Simulation summary

## Mg2Ag6Al (space group P42/mnm)
r²SCAN results
Ag 4d PDOS at E_F (states/eV/Ag atom): 0.031
Al 3p PDOS at E_F (states/eV/Al atom): 0.45

## Ba2NiTeO6 (space group Fm-3m)
r²SCAN+U results
mean atomic volume: 13.4 Å3/atom
experiment: Ba2NiTeO6 (R-3m): volume = 13.87 Å³/atom (diffraction)

## Y3O3Se (space group R-3)
r²SCAN results
elastic constant C15: 1.0 GPa

## Ba(O2)F (space group Cm)
r²SCAN results
elastic constant C46: -1.0 GPa

## DyMn6Sn6 (space group P6/mmm)
r²SCAN results
shortest Mn–Sn distance: 2.77 Å
first-neighbor distance r(Sn–Sn): 2.93 Å
shortest Dy–Sn distance: 3.07 Å

## TiCoRhIr (space group Pmmm)
r²SCAN results
number of electrons in occupied 3d states per Ti atom: 2.8
occupied Ti 3d band centre relative to E_F: -2.62 eV
number of electrons in occupied 3d states per Co atom: 7.7
occupied Co 3d band centre relative to E_F: -2.29 eV
number of electrons in occupied 4d states per Rh atom: 8.3
occupied Rh 4d band centre relative to E_F: -2.94 eV

## Ti3WMn2 (space group P4/mmm)
r²SCAN results
Ti 3d PDOS at E_F (states/eV/Ti atom): 0.96
W 5d PDOS at E_F (states/eV/W atom): 0.73
Mn 3d PDOS at E_F (states/eV/Mn atom): 0.88

## HgVTeO6 (space group C2/c)
r²SCAN results
heat of formation: -1.45 eV atom⁻¹

## Ag2ScGaS4 (space group I-4)
r²SCAN results
elastic shear modulus: 13.7 GPa
modulus of elasticity: 38.4 GPa
Poisson's ratio σ: 0.40
volumetric mass density: 4.16 g/cm3
bulk modulus of elasticity: 63.7 GPa
universal elastic anisotropy index: 0.68

## Hf6C3ON2 (space group C2/m)
r²SCAN results
CIE L*: 80
colour parameter a*: 1
b* (CIELAB color): 38
C* value in CIELAB color space: 38

## Mg2Pt3Cu (space group Cmmm)
r²SCAN results
average net Bader charge per Mg atom: 1.63 e
average net Bader charge per Pt atom: -1.15 e
average net Bader charge per Cu atom: 0.19 e

## Sc2RuAl3 (space group P63/mmc)
r²SCAN results
Sc local moment: 0.12 μB